First-principles data

PET-OMAD-S (machine-learned potential) predicts that Pb2Be2MgS5 (space group C2/m) has a cell volume per atom of 23.1 Å³/atom.
Experimentally, KCaCO3F (P-6m2) has a volume of 14.34 Å³/atom (295 K, diffraction). PET-OMAD-S+D3(BJ) (machine-learned potential) gives KCaCO3F (space group P-6m2) a cell volume per atom of 13.7 Å³/atom.
DFT-PBEsol predicts that CN2TiW2 (space group P-6m2) has a cell volume per atom of 9.9 Å³/atom.
PET-OMat-S (machine-learned potential) predicts that MoAg (space group P21/m) has a cell volume per atom of 16.7 Å³/atom.
PET-OMAD-S (machine-learned potential) predicts that GeO4Si (space group C2221) has a cell volume per atom of 14.6 Å³/atom.
SevenNet-0+D3(BJ) (machine-learned potential) gives GeO7SiY2 (space group Cm) a cell volume per atom of 13.8 Å³/atom.
DFT-PBE predicts that Ga2InN9Sc6 (space group P-31m) has a cell volume per atom of 11.3 Å³/atom.
DFT-PBEsol predicts that AlGa3InSb5 (space group Pm) has a cell volume per atom of 30.0 Å³/atom.
Experiment gives GeO2 (P42/mnm) a volume of 9.20 Å³/atom (diffraction). DFT-PBEsol gives α-PbO2-type GeO2 (space group Pbcn) a cell volume per atom of 9.3 Å³/atom.
DFT-PBEsol gives Al2I3P3Pt4 (space group P3m1) a cell volume per atom of 20.5 Å³/atom.
DFT-r2SCAN gives SrHfO3 (space group Pnma) a cell volume per atom of 13.7 Å³/atom.
PET-OMat-S (machine-learned potential) predicts that Co3Pb2SnTh3 (space group Amm2) has a cell volume per atom of 22.0 Å³/atom.
SevenNet-0 (machine-learned potential) predicts that Ba2SrTi3O9 (space group P-3m1) has a cell volume per atom of 12.9 Å³/atom.
SevenNet-0 (machine-learned potential) gives C3Ge2Si3 (space group P3m1) a cell volume per atom of 14.8 Å³/atom.
rVV10 gives Br2Cl2MnNi (space group C2/m) a cell volume per atom of 23.6 Å³/atom.
PET-OMat-S (machine-learned potential) predicts that As5Ga4In (space group Imm2) has a cell volume per atom of 24.9 Å³/atom.
revTPSS predicts that Al2RhRu (space group P4/mmm) has a cell volume per atom of 13.2 Å³/atom.
PBEsol+D3 predicts that Cd3Te4Zn (space group P-43m) has a cell volume per atom of 31.3 Å³/atom.
DFT-PBEsol predicts that HfMoN2 (space group P-6m2) has a cell volume per atom of 10.6 Å³/atom.
DFT (LDA) gives AlGa2O6Sc (space group Cm) a cell volume per atom of 10.4 Å³/atom.
DFT-r2SCAN predicts that In4ScAlN6 (space group P3m1) has a cell volume per atom of 14.5 Å³/atom.
SevenNet-l3i5 (machine-learned potential) gives InScAl2O6 (space group P21/c) a cell volume per atom of 11.3 Å³/atom.
r2SCAN+rVV10 gives BiSbSe3 (space group R3m) a cell volume per atom of 28.1 Å³/atom.
As measured, CdCl2 (R-3m) has a volume of 24.94 Å³/atom (diffraction). PET-OMat-S (machine-learned potential) predicts that CdCl2 (cadmium chloride) (space group Pnnm) has a cell volume per atom of 26.1 Å³/atom.